First-principles data

A (001) slab of Zr6O [P2221] was studied in r2SCAN meta-GGA, where its work function equals 4.13 eV. Within r2SCAN meta-GGA, khibinskite (K2ZrSi2O7) is found to have a volume of 14.1 Å³ per atom. Experiment gives it a volume of 14.20 Å³/atom (diffraction). Within r2SCAN+rVV10, a (10-10) slab of wurtzite lithium chloride is found to have a semilocal electron affinity of 1.13 eV and a semilocal ionisation energy of 7.92 eV. Within r2SCAN+rVV10, a (10-11) slab of Ba2CuO2Cl [R-3m] is found to have a surface energy of 0.70 J/m². LiCAF (LiCAF) was studied in r2SCAN, Reuss's bound at 300 K, where its Reuss bulk modulus at 300 K by r2SCAN equals 69.7 GPa. Within r2SCAN meta-GGA, ScCoC2 [P4/nmm] is found to have a surface energy of the lowest termination of the easiest face of 1.55 J/m². Bi3ScO6 [Ia-3] was studied in DD-RSH-CAM with spin-orbit coupling, where its calculated band gap equals 3.44 eV. Within r2SCAN meta-GGA, a (010) slab of Ba2Al3Si [Pmm2] is found to have a work function of 2.42 eV.